First-principles data

Q: What does HSE06 hybrid DFT give for cubic Laves phase Al2Lu?
A: The volume per atom is 19.4 Å³ per atom.

Task: estimate the optB88-vdW result for orthorhombic zinc germanium dinitride [Pna2_1, No. 33].
Answer: volume per atom 11.7 Å³ per atom
Experimentally, it has a volume of 11.40 Å³/atom (diffraction).

Task: estimate the MACE-MPA-0 (a learned potential that was trained on PBE), at its own relaxed structure and not DFT's result for LuAu2 [I4/mmm].
Answer: volume per atom 20.2 Å³ per atom

Q: What does r2SCAN meta-GGA give for Cs2Sb [Pnma, No. 62]?
A: The volume per atom is 49.5 Å³ per atom.
As measured, it has a volume of 46.27 Å³/atom (diffraction).

Task: estimate the B3LYP result for thorium monosilicide [Pnma, No. 62].
Answer: volume per atom 25.5 Å³ per atom
As measured, it has a volume of 24.08 Å³/atom (diffraction).

Task: estimate the PET-MAD (a learned potential that was trained on r2SCAN), at its own relaxed structure and not DFT's result for AuI [P42/ncm].
Answer: volume per atom 33.5 Å³ per atom
In experiments on AuI (P42/ncm), the volume is 32.48 Å³/atom (diffraction).

Q: What does r2SCAN+D4 give for alpha-elemental tin [Fd-3m, No. 227]?
A: The volume per atom is 35.0 Å³ per atom.
Measurements on Sn (Fd-3m) find a volume of 34.19 Å³/atom (diffraction).

Q: What does B3LYP give for ceria (cerium(IV) oxide)?
A: The volume per atom is 13.6 Å³ per atom.
In experiments on it, the volume is 13.19 Å³/atom (295 K, diffraction).

Q: What does DFT-LDA give for LiEuPSe4 [Ama2]?
A: The volume per atom is 23.1 Å³ per atom.

Task: estimate the DFT (PBE) result for α-tricadmium diarsenide [I4_1/acd, No. 142].
Answer: volume per atom 26.9 Å³ per atom
Experiment gives it a volume of 25.36 Å³/atom (100 K, diffraction).

Task: estimate the PET-MAD (a learned potential that was trained on r2SCAN), at its own relaxed structure and not DFT's result for orthorhombic silicon monophosphide.
Answer: volume per atom 21.5 Å³ per atom
Measurements on it find a volume of 20.64 Å³/atom (293 K, diffraction).

Q: What does PBE+D3 give for Tl2Ba2CaCu2O8 [I4/mmm]?
A: The volume per atom is 14.8 Å³ per atom.
Measurements on Tl2Ba2CaCu2O8 (I4/mmm) find a volume of 14.52 Å³/atom (diffraction).